face-centered cubic Pd
functional: GGA-PBE
bulk modulus: 168 GPa
experimental value: bulk modulus = 180 GPa (fcc)

Ni8GeSi7 (Pm)
functional: GFN1-xTB (tight binding)
remark: doubtful: it relaxed to a cell whose proportions differ from the given one's by over 8%
bulk modulus: 93 GPa

NbHfC2 (P4/mmm)
functional: r²SCAN
bulk modulus: 283 GPa

WMo3Te8 (Pmm2)
functional: rVV10
bulk modulus: 40 GPa

B5NP2As2 (R3m)
functional: PET-OMAD-S (machine-learned potential)
bulk modulus: 163 GPa

rock-salt BaSe (Fm-3m)
functional: GGA-PBE
bulk modulus: 36 GPa
experimental value: bulk modulus = 39.6 GPa (298 K, isothermal)

Ga3P2As (P3m1)
functional: PET-OMat-S (machine-learned potential)
bulk modulus: 70 GPa

PtSn2ZrSe8 (C2/m)
functional: PET-OMAD-S (machine-learned potential)
bulk modulus: 30 GPa

ordered Ba0.5Ca0.5NbO3 (P4mm)
functional: MACE-MPA-0 (machine-learned potential)
bulk modulus: 147 GPa

BiPTe2 (P3m1)
functional: MACE-MPA-0+D3(BJ) (machine-learned potential)
bulk modulus: 44 GPa

rock-salt LiBr (Fm-3m)
functional: MACE-MPA-0 (machine-learned potential)
bulk modulus: 26 GPa
experimental value: bulk modulus = 23.8 GPa (rocksalt, 293 K)

ordered Hf1.5Ti0.5AlC (P-6m2)
functional: PET-MAD-S 1.6 (machine-learned potential)
bulk modulus: 133 GPa

In2Fe3Mo3 (R-3m)
functional: MACE-MPA-0 (machine-learned potential)
bulk modulus: 151 GPa

wurtzite ZnS (P63mc)
functional: Stillinger-Weber (force field)
bulk modulus: 80 GPa
experimental value: bulk modulus = 76 GPa (single crystal)

YAl2 (Fd-3m)
functional: GGA-PBEsol
bulk modulus: 82 GPa
experimental value: bulk modulus = 80 GPa

GeSi5C6 (P3m1)
functional: GGA-PBE
bulk modulus: 206 GPa

ordered In0.5Ga0.5As0.5Sb0.5 (Pmm2)
functional: GGA-PBEsol
bulk modulus: 53 GPa

FePd6Au (P4/mmm)
functional: MACE-MPA-0 (machine-learned potential)
bulk modulus: 156 GPa

In4NPAs2 (I-4)
functional: GFN1-xTB (tight binding)
bulk modulus: 60 GPa

YSc2N3 (C2/m)
functional: PET-OMat-S (machine-learned potential)
bulk modulus: 175 GPa

B2 WMo (Pm-3m), started as P4/mmm
functional: EAM (force field)
bulk modulus: 295 GPa

AgNaCl2 (P-3m1)
functional: PET-OMat-S (machine-learned potential)
bulk modulus: 31 GPa

B1 ZnSe
functional: PET-OMat-S (machine-learned potential)
bulk modulus: 78 GPa
experimental value: ZnSe (F-43m): bulk modulus = 62.4 GPa

ordered Ga0.5Al0.5As0.5Sb0.5 (R3m)
functional: PET-OMat-S (machine-learned potential)
bulk modulus: 55 GPa

CdB2TiO6 (R-3)
functional: MACE-MPA-0 (machine-learned potential)
bulk modulus: 128 GPa

LiNdOS (P4/nmm)
functional: MACE-MPA-0 (machine-learned potential)
bulk modulus: 77 GPa

face-centered cubic Pt
functional: GGA-PBE
bulk modulus: 249 GPa
experimental value: bulk modulus = 273 GPa (300 K, isothermal, Vinet equation-of-state fit to shock and static data)

Mg2Si (Fm-3m)
functional: MACE-MPA-0 (machine-learned potential)
bulk modulus: 50 GPa
experimental value: bulk modulus = 55 GPa

fcc Y
functional: r²SCAN
bulk modulus: 38 GPa
experimental value: Y (hcp, P63/mmc): bulk modulus = 40 GPa (equation of state fit)

In3AlO6 (R3)
functional: GGA-PBE
bulk modulus: 163 GPa

V4CN3 (Pmmm)
functional: GFN1-xTB (tight binding)
bulk modulus: 180 GPa

Al3CuAg (P3m1)
functional: PET-OMat-S (machine-learned potential)
bulk modulus: 88 GPa